DFT (PBEsol) predicts that La2O2Te (space group I4/mmm) has a calculated band gap of 2.01 eV.
LDA+SOC predicts that MoVC2 (space group P-3m1) has a calculated band gap of 0.00 eV.
DFT (LDA) predicts that BeZnS2 (space group P-4m2) (-1.2% uniaxial strain along [100]) has a calculated band gap of 2.71 eV.
DFT (LDA) gives rhombohedral Al4C3 (space group R-3m) (+1.5% uniaxial strain along [0001]) a calculated band gap of 1.27 eV. As measured, unstrained Al4C3 (R-3m) has a band gap of 2.3 eV (single crystal, optical absorption).
PBE0@PBE predicts that antifluorite Na2Se (+0.5% biaxial strain in the (111) plane) has a calculated band gap of 3.61 eV.
hybrid DFT (HSE06) predicts that Na2PtH4 (space group I4/mmm) (+2% biaxial strain in the (001) plane, other dimensions held) has a calculated band gap of 3.27 eV.
HSE06@PBE predicts that cubic PbF2 has a calculated band gap of 5.69 eV. Measurements on PbF2 (Fm-3m) find a band gap of 5.0 eV (CaF2 type, approximate).
DFT (PBEsol) predicts that IrRh3Al4 (space group Im-3m) has a calculated band gap of 0.00 eV.
HSE06@PBE gives GaBP2 (space group P3m1) (+3.6% biaxial strain in the (0001) plane, other dimensions held) a calculated band gap of 1.32 eV.
GLLB-SC predicts that antifluorite Na2S (space group Fm-3m) (+3% biaxial strain in the (110) plane, other dimensions held) has a calculated band gap of 5.40 eV.
HSE06@PBE gives rocksalt CsH (space group Fm-3m) a calculated band gap of 3.17 eV. As measured, it has a band gap of 4.4 eV (at zero pressure).
DFT (r2SCAN) predicts that rocksalt PbSe (at 2 GPa) has a calculated band gap of 0.55 eV. In the lab, PbSe (cubic, Fm-3m) at ambient pressure shows a band gap of 0.27 eV (300 K).